Simulation summary

compound; space group; method; result; experimental value
Zr4AuAs; P4/mcc; r²SCAN; "unscreened Drude plasma energy 3.21 eV; minimum unscreened plasma energy over polarizations 2.63 eV; lowest plasmon excitation energy 15.92 eV; LSPR quality factor −ε′/ε″ (λ = 633 nm) 0.07; solar absorptance of an opaque sample 40 %; T_lum (film thickness 10 nm) 22 %"; -
Ti6CrCo5; Cmmm; r²SCAN; bulk modulus 161 GPa; -
Mg2Au3; I4/mmm; r²SCAN; "Bader partial charge averaged over Mg sites 1.63 e; Bader partial charge averaged over Au sites -1.09 e"; -
PtAu3; C2/m; r²SCAN; "imaginary part of the interband dielectric function at 3 eV 9.7; imaginary part of the interband dielectric function at 5 eV 5.5"; -
antiperovskite Mn3PtN; Pm-3m; r²SCAN; average volume per atom 12.7 Å³ per atom; volume = 12.53 Å³/atom (diffraction)
Pd12Sn3Sb; P4/mmm; r²SCAN; "optical dielectric constant (real part, 633 nm) -8.7; imaginary dielectric function ε_2(633 nm) 34"; -
Ra4LuMn3O12; R-3m; r2SCAN+U; "5d orbital population per Lu atom (occupied states) 1.4; lutetium 5d band centre (filled states only, Fermi level at zero) -2.71 eV; 4f orbital population per Lu atom (occupied states) 13.9; lutetium 4f band centre (filled states only, Fermi level at zero) -2.01 eV; 3d orbital population per Mn atom (occupied states) 4.8; manganese 3d band centre (filled states only, Fermi level at zero) -3.57 eV"; -
PtP2Br8; C2/m; r2SCAN+rVV10; m_e* 0.72 m₀; -
Zr2Co; Pnma; r²SCAN; "Zr 4d partial density of states at the Fermi level per eV per Zr atom 0.68; Co 3d partial density of states at the Fermi level per eV per Co atom 0.53"; -
Sc2SeS; P63/mmc; r²SCAN; density of states at the Fermi energy 0.35 per eV per atom; -
Rb3Tl3ZnF8; R-3m; HSE06; calculated band-gap energy 4.79 eV; -
Sc5AgIn4; P4/mmm; r²SCAN; "color coordinate L* 75; a* (CIELAB colour) 0.00; b* (CIELAB color) -1; metric chroma C*_ab 1"; -